First-principles data

MACE-MPA-0 (machine-learned potential) run on Nb4CN3 (P-3m1) finished: E_form = -0.89 eV/atom
GGA-PBEsol run on KY3S3TeSe (P-6) finished: E_form = -1.32 eV/atom
PET-OMat-S (machine-learned potential) run on In2AlAsSb2 (P3m1) finished: E_form = -0.17 eV/atom
GGA-PBEsol run on SrPbO3 (Pm-3m) finished: E_form = -1.68 eV/atom; vs lab value: SrPbO3 (Pnma): formation enthalpy -1.968 eV/atom (powder, 298.15 K, isoperibol solution calorimetry in 6M HCl)
r²SCAN run on MoReTe4 (P-6m2) (remark: doubtful: it includes the strain energy of another functional's geometry) finished: E_form = -0.09 eV/atom
SevenNet-0 (machine-learned potential) run on SrRuPt (Imma) finished: E_form = -0.28 eV/atom
LDA run on WS2 (Pmn21) (remark: doubtful: it includes the strain energy of another functional's geometry) finished: E_form = -0.93 eV/atom; vs lab value: WS2 (P63/mmc): formation enthalpy -62 kcal/mol (298 K)
r²SCAN run on LaBiAl2O6 (R32) finished: E_form = -2.93 eV/atom
WC run on CrW2NbC4 (Pmm2) finished: E_form = -0.16 eV/atom
GGA-PBEsol run on C15 CaPd2 (Fd-3m) finished: E_form = -0.68 eV/atom
MACE-MPA-0 (machine-learned potential) run on NbO2 (Fm-3m) finished: E_form = -2.42 eV/atom; vs lab value: NbO2 (I41/a): formation enthalpy -790 kJ/mol
GGA-PBEsol run on Mg3SiSe (P3m1) finished: E_form = -0.35 eV/atom
GGA-PBEsol run on Cs2AuInBr6 (P4/mmm) finished: E_form = -1.20 eV/atom
GGA-PBE run on GeO2 (I41/amd) finished: E_form = -1.40 eV/atom; vs lab value: GeO2 (phase not stated): formation enthalpy -580 kJ/mol (298 K)
GGA-PBE run on BaSrTiPbO6 (F-43m) (remark: doubtful: it includes the strain energy of another functional's geometry) finished: E_form = -2.36 eV/atom
LDA run on PtAuGe2 (Pnnm) (remark: doubtful: it includes the strain energy of another functional's geometry) finished: E_form = -0.20 eV/atom